Computed values

PET-MAD-S 1.6+D3(BJ) (machine-learned potential) predicts that HgInGaTe4 (Ama2, #40) has an E_form of -0.36 eV per atom.

GFN1-xTB (tight binding) predicts that SnSi4CGe4 (R3m, #160) (at 1 GPa) has a D(E) averaged from about 0.2 eV below to about 0.2 eV above E_F of 0.124 states/eV per atom.

PET-OMAD-S (machine-learned potential) predicts that wurtzite aluminum monophosphide has an average volume per atom of 20.5 A^3/atom.

r²SCAN gives InGa3Al2As6 (Cm, #8) an electron band mass of 0.09 m0.

PBE predicts that hcp elemental rhodium (P63/mmc, #194) has a D(E) averaged from about 0.2 eV below to about 0.2 eV above E_F of 1.743 states/eV per atom.

PBEsol gives AuSi4 (Ccce, #68) (at 5 GPa) a maximum first-shell Si–neighbour separation r_max of 2.566 Å and a relative volume change of -3.938 %.

HSE06@PBE gives Sn3Ge3Si6N16 (P1, #1) (-2.25% biaxial strain in the (010) plane, other dimensions held) a theoretical min. direct gap of 4.421 eV.

AM05 gives HfO2 (P42/nmc) (+4.5% biaxial strain in the (001) plane) (remark: doubtful) a hole conductivity effective mass (directional harmonic mean) of 1.292 m0.

LDA gives Ga3P2As (P3m1, #156) a theoretical min. direct gap of 1.268 eV.

r²SCAN gives Al4ZrC4 (P-3m1, #164) (at 12 GPa) an average volume per atom of 11.1 A^3/atom.

PBE+D3(BJ) gives GeSiO4 (C2) an electron band mass of 0.80 m0.

PBE gives ZrVC2 (P4/mmm) a D(E) averaged from about 0.2 eV below to about 0.2 eV above E_F of 0.493 states/eV per atom and an average electron speed at the Fermi level of 3.922 10⁵ m/s.

WC predicts that AuBr (aurous bromide) (Fm-3m, #225) has a D(E) averaged from about 0.2 eV below to about 0.2 eV above E_F of 0.364 states/eV per atom and an average electron speed at the Fermi level of 4.534 10⁵ m/s.

PBE predicts that Al3AsSb2 (Imm2, #44) (-2% biaxial strain in the (001) plane) has a lattice parameter a of 4.206 Å, a b of 12.61 Å, a length of lattice vector c of 6.169 Å, a density of 4.055 g/cm3, an average nearest-neighbor distance of 2.544 Å and a minimum distance from Sb to its nearest neighbors of 2.658 Å.

LDA gives Pb2SnCd2S5 (R3m, #160) a theoretical band gap of 0.49 eV.

In the lab, InP (zinc blende, F-43m) shows a highest zone-centre phonon of 305 cm⁻¹ (single crystal, 300 K, Raman scattering). Vashishta (force field) predicts that WZ indium monophosphide (remark: without LO-TO splitting) has a highest optical phonon frequency at Γ of 358 cm⁻¹.